First-principles data

Calculations on manganese(II) sulfide (MnS) [R-3m] with PBE0 yield a calculated band gap Eg of 3.6 eV. Calculations on InScO3 [R3c] with DFT-LDA yield an average electron effective mass of 0.40 m₀. Experiment gives unstrained IrO2 (P42/mnm) a volume of 10.68 Å³/atom (diffraction). Calculations on iridium dioxide (IrO2) [P42/mnm] (-1.5% biaxial strain in the (001) plane) with DFT (PBE) yield a V/N of 11 Å3/atom. With PET-MAD-S 1.6 (machine-learned potential), we obtain for Li2KInF6 [Fm-3m] a V/N of 18 Å3/atom.